1. wurtzite InN (space group P6₃mc, no. 186), pressure: 15 GPa: PBEsol c44 41.59 GPa, Poisson's ratio νH in the Hill approximation 0.395, longitudinal sound speed in the polycrystalline material 5.870 km/s, aggregate shear-wave velocity VS 2.448 km/s, Debye temperature ΘD from the average sound velocity 341.5 K [measured: InN (P63mc): C44 55 GPa (film, grazing-incidence inelastic x-ray scattering); InN (P63mc) at ambient pressure: Debye temperature 660 K (298 K)]
2. L12 Al₃Li: PBEsol c44 42.08 GPa, Poisson's ratio νH in the Hill approximation 0.233, longitudinal sound speed in the polycrystalline material 7.409 km/s, aggregate shear-wave velocity VS 4.373 km/s, Debye temperature ΘD from the average sound velocity 572.8 K
3. AlCuSe₂ (space group R3̄m, no. 166): SevenNet-l3i5 (machine-learned potential) c44 6.58 GPa, Poisson's ratio νH in the Hill approximation 0.368
4. Mg₂BaSb₂ (space group P3̄m1, no. 164), fixed BaMg₂Bi₂ cell: PET-OMAD-S (machine-learned potential) c44 23.43 GPa, Poisson's ratio νH in the Hill approximation 0.205, longitudinal sound speed in the polycrystalline material 3.674 km/s, aggregate shear-wave velocity VS 2.237 km/s, Debye temperature ΘD from the average sound velocity 228.4 K
5. Co₂RuTa (space group P4/mmm, no. 123): PET-OMAD-S (machine-learned potential) c44 177.2 GPa, Poisson's ratio νH in the Hill approximation 0.276, longitudinal sound speed in the polycrystalline material 5.698 km/s, aggregate shear-wave velocity VS 3.169 km/s, Debye temperature ΘD from the average sound velocity 452.5 K
6. Ga₂PN (space group P3m1, no. 156): PET-OMAD-S (machine-learned potential) c44 48.15 GPa, Poisson's ratio νH in the Hill approximation 0.281, empirically estimated Vickers hardness 8.422 GPa, longitudinal sound speed in the polycrystalline material 6.082 km/s, aggregate shear-wave velocity VS 3.359 km/s, Debye temperature ΘD from the average sound velocity 447.0 K
7. CdSc (space group Pm3̄m, no. 221), fixed AgCd cell: LDA c44 99.66 GPa, Poisson's ratio νH in the Hill approximation 0.367
8. defect chalcopyrite Al₂HgTe₄: PET-MAD-S 1.6 (machine-learned potential) c44 25.98 GPa, Poisson's ratio νH in the Hill approximation 0.256, longitudinal sound speed in the polycrystalline material 3.127 km/s, aggregate shear-wave velocity VS 1.790 km/s, Debye temperature ΘD from the average sound velocity 184.8 K
9. Sn₂Si (space group I4₁/amd, no. 141): PET-OMAD-S (machine-learned potential) c44 15.30 GPa, highest Gamma-point phonon wavenumber of the calculated cell 227.2 cm⁻¹, enthalpy of mixing ΔH_mix with respect to pure I41/amd tin and I41/amd silicon 102.2 meV/atom, Poisson's ratio νH in the Hill approximation 0.333, longitudinal sound speed in the polycrystalline material 3.902 km/s, aggregate shear-wave velocity VS 1.953 km/s
10. TiS (space group P4/nmm, no. 129): CHGNet 0.3.0 (machine-learned potential) (remark: doubtful: it relaxed to a cell whose proportions differ from the given one's by over 8%) c44 5.51 GPa, Poisson's ratio νH in the Hill approximation 0.320, longitudinal sound speed in the polycrystalline material 4.349 km/s, aggregate shear-wave velocity VS 2.236 km/s, Debye temperature ΘD from the average sound velocity 286.5 K
11. ordered Sn₀.₂₅Si₀.₇₅ (space group R3m, no. 160): PBEsol c44 40.91 GPa, Poisson's ratio νH in the Hill approximation 0.248, empirically estimated Vickers hardness 6.741 GPa, longitudinal sound speed in the polycrystalline material 6.075 km/s, aggregate shear-wave velocity VS 3.515 km/s, Debye temperature ΘD from the average sound velocity 406.6 K
12. Ga3As2Sb (space group I-4m2): PET-OMAD-S (machine-learned potential) c44 44.22 GPa, Poisson's ratio νH in the Hill approximation 0.253, empirically estimated Vickers hardness 5.097 GPa, longitudinal sound speed in the polycrystalline material 4.340 km/s, aggregate shear-wave velocity VS 2.497 km/s, Debye temperature ΘD from the average sound velocity 283.9 K
13. VZrC (space group R3m, no. 160): SevenNet-l3i5 (machine-learned potential) c44 25.51 GPa, Poisson's ratio νH in the Hill approximation 0.359, longitudinal sound speed in the polycrystalline material 5.920 km/s, aggregate shear-wave velocity VS 2.779 km/s, Debye temperature ΘD from the average sound velocity 386.7 K
14. LaSe (space group Fm3̄m, no. 225), fixed LaS cell: PBEsol c44 11.63 GPa, intraband plasma frequency ωp (isotropic average) 6.001 eV, direction-averaged ρλ 10.97 10⁻¹⁶ Ω m², Poisson's ratio νH in the Hill approximation 0.351
15. ZnK₄As₂ (space group R3̄m, no. 166): PBEsol c44 4.36 GPa, highest Gamma-point phonon wavenumber of the calculated cell 324.0 cm⁻¹, Poisson's ratio νH in the Hill approximation 0.294, longitudinal sound speed in the polycrystalline material 3.306 km/s, aggregate shear-wave velocity VS 1.787 km/s, Debye temperature ΘD from the average sound velocity 180.4 K
16. RuZr₂N (space group P6₃/mmc, no. 194): PET-MAD-S 1.6 (machine-learned potential) c44 59.16 GPa, Poisson's ratio νH in the Hill approximation 0.306, longitudinal sound speed in the polycrystalline material 6.150 km/s, aggregate shear-wave velocity VS 3.251 km/s, Debye temperature ΘD from the average sound velocity 436.4 K
17. defect chalcopyrite Ga₂ZnTe₄: PET-OMAD-S (machine-learned potential) c44 27.90 GPa, highest Gamma-point phonon wavenumber of the calculated cell 212.8 cm⁻¹, Poisson's ratio νH in the Hill approximation 0.240, longitudinal sound speed in the polycrystalline material 3.243 km/s, aggregate shear-wave velocity VS 1.896 km/s, Debye temperature ΘD from the average sound velocity 202.6 K
18. alpha-Mg₃Sb₂, pressure: 1 GPa: PET-OMAD-S (machine-learned potential) c44 20.03 GPa, Poisson's ratio νH in the Hill approximation 0.311, longitudinal sound speed in the polycrystalline material 4.212 km/s, aggregate shear-wave velocity VS 2.204 km/s, Debye temperature ΘD from the average sound velocity 250.5 K [measured: Mg3Sb2 (P-3m1) at ambient pressure: longitudinal speed of sound 3.794 km/s (polycrystal, resonant ultrasound spectroscopy), transverse speed of sound 1.984 km/s (polycrystal, resonant ultrasound spectroscopy), Debye temperature 241 K (single crystal, calorimetric, T^3 term of low-temperature heat capacity)]
19. LiRuAl2 (space group Fm-3m): PBEsol c44 106.7 GPa, Poisson's ratio νH in the Hill approximation 0.287, longitudinal sound speed in the polycrystalline material 6.587 km/s, aggregate shear-wave velocity VS 3.598 km/s, Debye temperature ΘD from the average sound velocity 503.4 K
20. RuZr₂Si (space group P6₃/mmc, no. 194): PET-MAD-S 1.6 (machine-learned potential) c44 75.43 GPa, Poisson's ratio νH in the Hill approximation 0.392
21. γ-CuBr (space group F4̄3m, no. 216): PBEsol c44 18.07 GPa, Poisson's ratio νH in the Hill approximation 0.399, longitudinal sound speed in the polycrystalline material 3.614 km/s, aggregate shear-wave velocity VS 1.485 km/s, Debye temperature ΘD from the average sound velocity 179.3 K [measured: C44 14.7 GPa, longitudinal speed of sound 3.33 km/s (single crystal, low temperature, resonant Brillouin scattering), Debye temperature 163 K (from elastic constants, from the elastic constants measured by Hanson et al.)]
22. RuVSi (space group F4̄3m, no. 216): r2SCAN c44 37.93 GPa, intraband plasma frequency ωp (isotropic average) 4.326 eV, direction-averaged ρλ 7.599 10⁻¹⁶ Ω m², Poisson's ratio νH in the Hill approximation 0.420, longitudinal sound speed in the polycrystalline material 6.080 km/s, aggregate shear-wave velocity VS 2.253 km/s
23. layered RhLiO₂: PET-OMAD-S (machine-learned potential) c44 35.21 GPa, Poisson's ratio νH in the Hill approximation 0.325, longitudinal sound speed in the polycrystalline material 5.417 km/s, aggregate shear-wave velocity VS 2.760 km/s, Debye temperature ΘD from the average sound velocity 437.5 K
24. C40 CrSi₂: PET-OMAD-S (machine-learned potential) c44 129.4 GPa, Poisson's ratio νH in the Hill approximation 0.214, longitudinal sound speed in the polycrystalline material 8.704 km/s, aggregate shear-wave velocity VS 5.248 km/s, Debye temperature ΘD from the average sound velocity 763.2 K [measured: C44 149.1 GPa (single crystal), Poisson's ratio 0.18, Debye temperature 793 K (single crystal, from elastic constants, from the single-crystal elastic constants of Nakamura)]